First-principles data

We ran TM on Mg3TiRh4 [P4/mmm] and found that its volume is 14.5 Å³ per atom.

When tetragonal CoGaNi2 [P4/mmm] (-1% uniaxial strain along [001]) is calculated with DFT (r2SCAN) (remark: without LO-TO splitting), the top zone-centre optical mode is 282 cm^-1.

When ScAgSe2 [R3m] (+1.5% uniaxial strain along [0001]) is calculated with DFT (r2SCAN), the computed direct band gap is 1.687 eV.

When Nb2Ru3Co [R-3m] is calculated with DFT (r2SCAN), the bulk elastic modulus is 270 GPa.

We ran DFT (r2SCAN) on triclinic PtS3Se3Sn2 [P1] and found that its electron effective mass m* is 0.47 m₀.

When cubic AlRu4Sn3 [Im-3m] is calculated with PET-OMAD-S (machine-learned potential), the isotropic shear modulus μ (Hill approximation) is 90.21 GPa, the Hill-averaged Young's modulus is 233.5 GPa, the highest Γ-point phonon frequency of the simulation cell is 249.8 cm^-1, the alloy formation enthalpy from the Pm-3m parent compounds RuAl and RuSn is -14.59 meV per atom, the Poisson's ratio (Hill) is 0.294 and the polycrystalline P-wave velocity is 5.409 km/s.

We ran WC on orthorhombic Mg2O4Pd [Cmmm] and found that its lowest q = 0 optical phonon frequency ν_opt (minus sign if imaginary) is 166.0 cm^-1.

In experiments on CsI (Pm-3m), the highest zone-centre phonon is 63.71 cm⁻¹ (measured phonon dispersion). When hexagonal CsI [P6_3/mmc] is calculated with PET-OMat-S (machine-learned potential) (remark: without LO-TO splitting), the top zone-centre optical mode is 65 cm^-1.

When orthorhombic Al3GaMo4Zr4 [Amm2] (+2.4% biaxial strain in the (001) plane) is calculated with PET-OMat-S (machine-learned potential), the ΔE vs. the undeformed cell is 16.68 meV per atom and the average in-plane stress (tensile positive) is 5.835 GPa.

When orthorhombic Rh2Ta [Cmmm] is calculated with DFT (r2SCAN), the lowest q = 0 optical phonon frequency ν_opt (minus sign if imaginary) is 86.69 cm^-1.

When tetragonal SiTiZn2 [P4/mmm] is calculated with HSEsol, the electronic density of states near the Fermi level (within about 0.2 eV) is 0.200 states/eV per atom, the Fermi velocity averaged over the Fermi surface is 8.756 10⁵ m/s, the isotropic shear modulus μ (Hill approximation) is 88.22 GPa, the Hill-averaged Young's modulus is 217.1 GPa, the C11 is 255.2 GPa and the C12 is 82.68 GPa.

We ran hybrid DFT (HSE06) on orthorhombic MgO3Sn [Pnma] and found that its volume is 10.9 Å³ per atom.

When monoclinic Cl2FLu [C2/c] (at 16 GPa) is calculated with DFT (PBEsol), the static ε_r is 8.9.

We ran HSEsol on Cr3Si-type Nb3Rh and found that its electronic density of states near the Fermi level (within about 0.2 eV) is 0.345 states/eV per atom.

We ran hybrid DFT (HSE06) on monoclinic Cu2Pd [C2/m] (+2.4% uniaxial strain along [100], other dimensions held) and found that its computed E_g is 0.00 eV.

We ran rev-vdW-DF2 on tetragonal CdPbSb4Sn2 [I-4] and found that its electronic density of states near the Fermi level (within about 0.2 eV) is 0.459 states/eV per atom.

We ran HISS on tetragonal Hf2Ru [P4/mmm] and found that its volume is 18.7 Å³ per atom.

We ran PET-OMat-S (machine-learned potential) on hexagonal Co4NiPt [P6/mmm] (at 9 GPa) and found that its lowest q = 0 optical phonon frequency ν_opt (minus sign if imaginary) is 87.53 cm^-1.

We ran rVV10 on monoclinic C4Te6 [P2_1/c] (remark: doubtful) and found that its electron effective mass m* is 0.64 m₀.

When monoclinic AsBi3Hg2Sn2 [C2] is calculated with DFT (r2SCAN), the volume is 34.8 Å³ per atom.

We ran DFT (PBEsol) on trigonal CdMgO3Zn [P3m1] and found that its lowest q = 0 optical phonon frequency ν_opt (minus sign if imaginary) is 46.57 cm^-1, its Tr(κ_L)/3 at 300 K is 15.15 W/m-K, its κ_L (⊥ c, 300 K) is 18.91 W/m-K, its c-axis lattice thermal conductivity at 300 K is 7.620 W/m-K and its orientation-averaged phonon thermal conductivity at 300 K for isotopically pure material is 16.08 W/m-K.

We ran r2SCAN-L on hexagonal Ag2NiSn2 [P-6m2] and found that its electronic density of states near the Fermi level (within about 0.2 eV) is 0.400 states/eV per atom.

When trigonal Ga2PdPt3Y2 [P3m1] is calculated with PET-OMAD-S (machine-learned potential), the bulk elastic modulus is 127 GPa.

We ran rev-vdW-DF2 on ZrV2B6 [P6/mmm] (on the lattice of NbV2B6) and found that its electronic density of states near the Fermi level (within about 0.2 eV) is 0.353 states/eV per atom.